First-principles data

compound; space group; system; measured; theory; remark; result
FeAl; Pm-3m; Pt substituting for Al, 1 in 16; -; WC; doubtful; total magnetic moment per cell 9.328 Bohr magnetons
Ni3Sn-type La3Al; P6_3/mmc, hexagonal; (0001) surface plane, 13.4 Å thin film; -; PBEsol; -; γ_surf 0.91 J m⁻²
PtPbBi6I12; R-3, rhombohedral; iodine-site tellurium (3-fold site), 1/24 substitution; -; r2SCAN+rVV10; -; substitution energy E_sub 1.16 eV
CdZnTe2; Cm, monoclinic; -; -; PBEsol; -; harmonic mean of the directional hole effective masses 0.195 m₀
Zr3B4; Immm, orthorhombic; (100) surface plane, 8.0 Å thin film; -; r2SCAN; -; γ_surf 2.88 J m⁻²
Ti2Al; P6_3/mmc, hexagonal; -; -; HSE12s; -; N(E) within ~0.2 eV of EF 0.781 states/eV per atom
Ta4NbVN6; P-6, hexagonal; neutral nitrogen vacancy, 36-atom supercell, referenced to the pure elements; -; HSE06; doubtful: it includes the strain energy of another functional's geometry; formation energy 2.96 eV
LuF3; Pm-3m, cubic; neutral interstitial copper atom, 32-atom simulation cell; -; r2SCAN0; -; "calculated HOMO-LUMO energy gap ΔEHL 2.584 eV; total magnetic moment per cell 1 Bohr magnetons; maximum local spin moment 0.561 Bohr magnetons"
ZrNbSb; Pnma; (100) surface, 7.3 Å film; -; optB88-vdW; -; WF 3.15 eV
SrCaPdNiAs4; P1, triclinic; -; -; r2SCAN; -; "N(E) within ~0.4 eV of EF 0.366 states/eV per atom; mixing energy relative to Sr2PdNiAs4 and Ca2PdNiAs4 in the Amm2 structure 3.558 meV/atom"
Mg2Hg4S2Te3Se; P1, triclinic; -; -; HSE06; -; B0 45 GPa
BaPtPdAl2; Cmme, orthorhombic; barium-site strontium, 1/6 substitution; -; r2SCAN; -; N(E) within ~0.4 eV of EF 0.539 states/eV per atom
Co4Pt2Cu; R-3m, rhombohedral; -; -; optB88-vdW; doubtful: it includes the strain energy of another functional's geometry; E_f 0.09 eV atom⁻¹
Sr3ZnTaNbO9; P3m1, trigonal; -; -; SCAN+rVV10; -; calculated Eg 3.58 eV
SrMgZn; P-6m2; Cd substituting for Zn, 1 in 12; -; rev-vdW-DF2; doubtful: it includes the strain energy of another functional's geometry; substitution energy E_sub -0.20 eV
Mg3Ir2RhSn3; P-62m, hexagonal; neutral rhodium interstitial, 27-atom simulation cell; -; MS-PBEl; -; N(E) within ~0.4 eV of EF 0.461 states/eV per atom
Y4ScCu5; P4/mmm, tetragonal; -; -; LDA; doubtful: it includes the strain energy of another functional's geometry; E_f -0.23 eV atom⁻¹
Sr2CuGa; R3m, rhombohedral; (11-20) surface plane, 6.5 Å thin film; -; PBEsol; -; WF 2.93 eV
KTlCdSiS4; I222, orthorhombic; -; -; PBEsol; -; harmonic mean of the directional hole effective masses 1.394 m₀
PdS; P42/mmc; (101) surface, 12.1 Å film; bulk PdS (P42/m): optical gap = 1.6 eV (at an unstated temperature); HSE06; -; calculated minimum direct band gap 1.279 eV
Ba2Sr2HfTiS8; Amm2; -; -; HSE06; -; calculated Eg 1.05 eV
SC16 GaAs; -; gallium-site tungsten, 1/16 substitution; -; r2SCAN; -; "length of lattice vector a 6.962 Å; average nearest-neighbor distance at the 4-coordinate dopant site 2.508 Å; per-atom volume change ΔV/V0 -0.119 %"
RbKIn2Sb2H2; Pm; -; -; HSE06; -; calculated Eg 1.41 eV
BaAuGa2; Cmcm, orthorhombic; -; -; r2SCAN; -; E_f -0.58 eV atom⁻¹